First-principles data

Lu2GaAlO6 (space group R3, no. 146) | PBE | lattice constant a: 5.328 Å | unit-cell parameter c: 13.49 Å | mass per unit volume: 8.152 g/cm3 | mean nearest-neighbour (NN) spacing: 1.984 Å
MnO, (001) film, approximately 11 Å thick | PBE (remark: not the ground state) | lattice constant a: 3.144 Å | mean nearest-neighbour (NN) spacing: 2.221 Å | vertical height h between the lowest and highest atoms: 8.988 Å
Na2MnCoAs2 (space group P-4m2, no. 115), substitutional gallium on the arsenic site (Ga_As), 1/8 substitution | PBEsol (remark: doubtful) | lattice constant a: 3.897 Å | unit-cell parameter c: 6.990 Å | ⟨d⟩ from the doped site to its 4 NNs: 2.407 Å | lattice volume change on a per-atom basis: 0.760 %
YSc2N3 (space group P-3m1), C substituting for N (next to 3 Sc and 3 Y), 1 in 12 | PBEsol | lattice constant a: 3.265 Å | unit-cell parameter c: 8.006 Å | ⟨d⟩ from the doped site to its 6 NNs: 2.346 Å | lattice volume change on a per-atom basis: 0.935 %
GaBNAs (space group P3m1, no. 156) | PBEsol | lattice constant a: 3.274 Å | unit-cell parameter c: 5.481 Å | mass per unit volume: 5.531 g/cm3 | mean nearest-neighbour (NN) spacing: 1.800 Å | average B nearest-neighbor distance: 1.569 Å
ZrSSe (space group P3m1, no. 156) | rev-vdW-DF2 | lattice constant a: 3.715 Å | unit-cell parameter c: 6.008 Å | mass per unit volume: 4.677 g/cm3 | mean nearest-neighbour (NN) spacing: 2.609 Å | average spacing between neighboring layers: 6.008 Å
LiCaMg2 (space group P4/mmm) | PBE | lattice constant a: 3.614 Å | unit-cell parameter c: 7.909 Å | mass per unit volume: 1.537 g/cm3 | mean nearest-neighbour (NN) spacing: 3.131 Å | shortest interatomic distance d_min: 3.018 Å
delafossite PdCoO2 (space group R-3m, no. 166), substitutional aluminum on the cobalt site (Al_Co), 1/7 substitution | PBE | lattice constant a: 2.861 Å | unit-cell parameter c: 17.87 Å | ⟨d⟩ from the doped site to its 6 NNs: 1.903 Å | lattice volume change on a per-atom basis: 0.114 %
ordered CdS0.6Se0.4 (space group R3m, no. 160), substitutional antimony on the selenium site (Sb_Se) (site 1 of 2), with 12.5% antimony | r2SCAN | lattice constant a: 4.224 Å | unit-cell parameter c: 52.39 Å | ⟨d⟩ from the doped site to its 4 NNs: 2.751 Å | lattice volume change on a per-atom basis: 0.955 %
Mo2SSe2Te (space group P3m1), Br substituting for Te, under +1.5% of biaxial strain in the (0001) plane, 1 in 4 | PBE+D3(BJ) | lattice constant a: 3.348 Å | unit-cell parameter c: 12.69 Å | ⟨d⟩ from the doped site to its 3 NNs: 2.621 Å | lattice volume change on a per-atom basis: -0.152 %
Ge3Si5 (space group R3m), P substituting for Si (site 1 of 5), 1 in 20 | PBEsol | lattice constant a: 3.912 Å | unit-cell parameter c: 37.96 Å | ⟨d⟩ from the doped site to its 4 NNs: 2.362 Å | lattice volume change on a per-atom basis: -0.691 %
CaAuAs (space group P63/mmc) | r2SCAN | lattice constant a: 4.412 Å | unit-cell parameter c: 7.985 Å [experiment: a = 4.378, c = 7.939 Å (hexagonal, powder XRD)]